triclinic BeZnGe₂P₂As₂ [P1] | MS-PBEl (remark: doubtful) | electron effective mass: 0.24 m_e
rhombohedral ordered In₀.₅Ga₀.₅N [R3̄m] | GFN1-xTB (tight binding) | volume: 12.6 Å³/atom
rhombohedral Sr₂BiSbO₆ [R3̄], 8 GPa | vdW-DF-cx | computed band gap: 2.42 eV
orthorhombic Pd₂Cd₅Au [Cmmm] | r2SCAN+SOC | density of states within about 0.2 eV of the Fermi level: 0.315 states/eV per atom
C40 titanium disilicide [P6₂22] | PET-MAD-S 1.6 (machine-learned potential) | formation energy: -0.51 eV/atom [lab value: TiSi2 (Fddd): formation enthalpy = -160 kJ/mol, or -0.554 eV/atom (mass spectrometry)]
In4Al3N6As [R3m] | DFT-r2SCAN | volume: 14.9 Å³/atom
HfTi3Ir4 [Imm2] | DFT-r2SCAN | volume: 15.5 Å³/atom
LuInV2O8 [I-4] | r2SCAN+D3(BJ)-ATM | formation energy: -2.75 eV/atom
A15 Mo₃Sn [Pm3̄n] | DFT-HSE06 | density of states within about 0.2 eV of the Fermi level: 0.478 states/eV per atom
D03 trimanganese silicide | DFT-PBEsol (remark: doubtful) | lattice constant a: 5.564 Å | density: 7.439 g/cm³ | mean distance to the nearest neighbour: 2.409 Å | shortest distance from Si to its first shell of neighbours: 2.409 Å | longest distance from Si to its first shell of neighbours: 2.409 Å [lab value: a = 5.726 Å (DO3, powder, X-ray diffraction), density = 6.6 g/cm³ (cubic)]
monoclinic AlGeTe₃ [C2/m] | r2SCAN+rVV10 | volume: 29.9 Å³/atom
Hg4S3Se [Cm] | DFT-r2SCAN (remark: without LO-TO splitting) | highest zone-center phonon: 273 cm-1